First-principles data

Experimentally, MoTe2 (P63/mmc) has an ionisation energy of 4.9 eV ((0001) face, photoemission). HSE06@PBE predicts that an atomically thin sheet of hexagonal molybdenum ditelluride (layer number N = 1) has an ionization energy of 4.97 eV.
PBE+D3 gives a CdZnS2(11-20) slab in P3m1 (slab thickness = 7.9 Å) an ionization energy of 6.19 eV.
PBE+D3(BJ) predicts that an atomically thin sheet of Zn2NCl in P3m1 (layer number N = 1) (remark: doubtful) has an ionization energy of 3.97 eV.
revPBE predicts that the (110) face of niobium phosphide (NbP) in I4_1md (slab thickness = 8.2 Å) has an ionization energy of 3.85 eV.
PBE+D3(BJ) gives a sheet of 2H-WSSe in P63mc (2 layers) (remark: doubtful) an ionization energy of 4.32 eV.
HSE06@PBE gives a MgCd2SeTe2(11-20) slab in P3m1 (slab thickness = 8.9 Å) an ionization energy of 5.97 eV.
HSE03 predicts that an In2GaAs3(100) slab in I-4m2 (slab thickness = 8.4 Å) has an ionization energy of 5.15 eV.
DFT-PBEsol predicts that a (110) surface slab of aluminium phosphide (AlP) (film thickness ~10 Å) has an ionization energy of 5.73 eV.
DFT-r2SCAN gives an InGa4AlN6(010) slab in Cm (slab thickness = 9.8 Å) an ionization energy of 6.22 eV.
DFT-r2SCAN gives a tetragonal thallium indium ditelluride(101) slab (slab thickness = 10.9 Å) an ionization energy of 5.07 eV.
HSE06@PBE predicts that a (0001) surface slab of silicon dioxide (SiO2) (film thickness ~7 Å) has an ionization energy of 9.84 eV.
DFT-PBEsol predicts that the (11-20) surface of ZnSnN2 in P3m1 (3.4 Å film) has an ionization energy of 5.50 eV.
DFT-r2SCAN predicts that a sheet of BiSbSe3 in R3m (2 layers) (remark: doubtful) has an ionization energy of 5.54 eV.
DFT-HSE06 predicts that an A-type scandia(11-20) slab (slab thickness = 10.1 Å) has an ionization energy of 5.73 eV.
Measurements on MgO (Fm-3m) find an ionisation energy of 6.7 eV (MIES). DFT-PBEsol gives the (10-10) surface of h-MgO in P63/mmc (18.3 Å film) an ionization energy of 5.29 eV.
revPBE gives an atomically thin sheet of BiAs2SbSe3Te3 (remark: doubtful) an ionization energy of 5.15 eV.
PBEsol+D3 gives an atomically thin sheet of Al2SeS in R3m (3 monolayers) an ionization energy of 5.58 eV.
HSE06@PBE predicts that a scheelite calcium tungsten oxide(001) slab (slab thickness = 11.5 Å) has an ionization energy of 8.82 eV.
DFT (LDA) predicts that a silicon-I(111) slab (15.7-Å-thick slab passivated with hydrogen) has an ionization energy of 4.83 eV.
DFT-PBEsol gives a Li2SnN2(10-11) slab in P-3m1 (slab thickness = 5.0 Å) an ionization energy of 3.14 eV.
HSE06@PBE predicts that the (110) surface of zinc-blende SiGe in F-43m (9.8 Å film, hydrogen-capped) has an ionization energy of 4.90 eV.
When GaS (P63/mmc) is measured, the ionisation energy is 6.5 eV (ultraviolet photoemission in ultrahigh vacuum). PBEsol+D3 predicts that a sheet of beta-GaS in P63/mmc (4 layers) has an ionization energy of 5.68 eV.
DFT (LDA) gives an atomically thin sheet of Ga6Te3Se2S (remark: doubtful) an ionization energy of 5.40 eV.
DFT-PBE gives the (001) surface of ZrOS in P213 (11.5 Å film) an ionization energy of 4.87 eV.